First-principles data

[r2SCAN] Co4Si3 [R3c]: V/N = 11 Å³ per atom
[r2SCAN+rVV10] Ag2Ge2RuS5 [P21/c]: V/N = 20 Å³ per atom
[r2SCAN] In₃B₄ [P1̄, No. 2]: V/N = 16 Å³ per atom
[r2SCAN] marcasite LiO2 [Pnnm]: V/N = 9 Å³ per atom; vs lab value: volume 9.61 Å³/atom (diffraction)
[r2SCAN] Sr₂Fe₃O₆Te [I4̄2m, No. 121]: V/N = 20 Å³ per atom
[r2SCAN] Co₈Ge [I4/mmm, No. 139]: V/N = 11 Å³ per atom
[r2SCAN+rVV10] Ge₅C₂F₂ [P1, No. 1]: V/N = 18 Å³ per atom
[r2SCAN] Ba₂PdMoTe₄ [P6₃/m, No. 176]: V/N = 35 Å³ per atom
[r2SCAN] NbVO₅ [P4₂/m, No. 84]: V/N = 12 Å³ per atom
[r2SCAN+rVV10] Sc₃Zr₃Si₂P₄S₂₄Cl [P1, No. 1]: V/N = 24 Å³ per atom
[r2SCAN+U] Ni3SiO5 [P-1]: V/N = 9 Å³ per atom
[PBEsol] Z-phase CrTaN [P4/nmm, No. 129]: V/N = 11 Å³ per atom
[r2SCAN+rVV10] Hf₂TeO₆ [P2₁/c, No. 14]: V/N = 12 Å³ per atom
[r2SCAN] Ir₂MnSn [Pmmm, No. 47]: V/N = 15 Å³ per atom
[r2SCAN+rVV10] MgBeTe₂ [Pmn2₁, No. 31]: V/N = 24 Å³ per atom
[r2SCAN] NbWMn₆ [P4/mmm, No. 123]: V/N = 15 Å³ per atom
[r2SCAN] TaN [P3m1, No. 156]: V/N = 11 Å³ per atom; vs lab value: TaN (P6/mmm): volume 11.28 Å³/atom (diffraction)
[r2SCAN] Cd₂VO₃(PO₄) [P2₁, No. 4]: V/N = 13 Å³ per atom
[r2SCAN] Sc₅C₃As [Cmcm, No. 63]: V/N = 15 Å³ per atom
[r2SCAN] V₉Cr₃Cu₃Ga₄SiC₄ [R3, No. 146]: V/N = 12 Å³ per atom
[r2SCAN] Pt₃C [Pnma, No. 62]: V/N = 14 Å³ per atom
[r2SCAN+rVV10] Hf(CO₃)₂ [Pbcn, No. 60], no spin: V/N = 13 Å³ per atom
[r2SCAN] Fe₃SnSi [Pmm2, No. 25]: V/N = 16 Å³ per atom
[r2SCAN] Ru₃O₅(OH) [Pmn2₁, No. 31]: V/N = 10 Å³ per atom